Computed values

Compound	Symmetry	Case	Theory	Remark	Theoretical direct gap E_g,dir [eV]	observed
W2MoS5Se	Cm	-	GFN1-xTB (tight binding)	doubtful: it relaxed to a cell whose proportions differ from the given one's by over 8%	1.822	-
6H-SiC	P63mc	under biaxial strain of +2% in the (11-20) plane	DD-RSH-CAM	-	4.269	unstrained SiC (3C, F-43m): smallest direct gap 6.0 eV (298 K)
B3N2P	I-4m2	uniaxial [110] strain of -2.4%, laterally clamped	HSE06 hybrid DFT	-	2.513	-
HfTiRuPtSb2	Cc	under uniaxial strain of +1.6% in the [010] direction	DSH+SOC	-	1.423	-
SrPbO2	Pmmn	cell parameters taken from SrSnO2	HLE17	-	1.684	-
InGa3N4	Amm2	-	HSE06 hybrid DFT	-	1.957	In0.25Ga0.75N (alloy, wurtzite, P63mc): band gap 2.71 eV (film, spectroscopic ellipsometry)
MgHfIrIn	F-43m	-	DD-r2SCANH	-	1.724	-
Na2SrPbI6	R3	-	optB86b-vdW	-	3.367	-